{"compound": "cubic Laves phase LaIr2", "system": "ε_biax = -3% in the (001) plane", "experiment": "unstrained LaIr2 (Fd-3m): volume 18.92 Å³/atom (diffraction)", "method": "PBE", "volume [Å³ per atom]": 19}
{"compound": "titanium sulfide (TiS2)", "space_group": "P-3m1", "system": "ε_biax = +3% in the (0001) plane", "method": "GFN1-xTB (tight binding)", "remark": "doubtful: it relaxed to a cell whose proportions differ from the given one's by over 8%", "density of states within about 0.2 eV of the Fermi level [states/eV per atom]": 0.463, "mean Fermi velocity [10⁵ m/s]": 0.968, "energy relative to the unstrained cell [meV/atom]": 12.33, "mean in-plane stress, positive in tension [GPa]": 3.378}
{"compound": "copper indium sulfide (CuInS2)", "space_group": "R-3m", "experiment": "CuInS2 (I-42d): formation enthalpy -221.7 kJ/mol", "method": "r2SCAN", "formation energy [eV per atom]": -0.5}
{"compound": "In3GaAs2Sb2", "space_group": "R3m", "method": "PET-OMat-S (machine-learned potential)", "elastic constant C44 [GPa]": 19.90}
{"compound": "europium oxide (EuO)", "space_group": "R3m", "experiment": "EuO (NaCl type, Fm-3m): saturation moment per atom 3.4 μB (0 K)", "method": "r2SCAN", "remark": "not the ground state", "net magnetic moment [μB per atom]": 0.0}
{"compound": "yttrium gallium aluminum nitride (YGaAlN3)", "space_group": "Imm2", "method": "HSE06@PBE", "calculated band gap [eV]": 2.4}
{"compound": "WHfSTe3", "space_group": "P3m1", "method": "rVV10", "density of states within about 0.2 eV of the Fermi level [states/eV per atom]": 0.368}
{"compound": "titanium aluminum oxide (TiAlO3)", "space_group": "P63/mmc", "method": "PBEsol", "formation energy [eV per atom]": -2.8}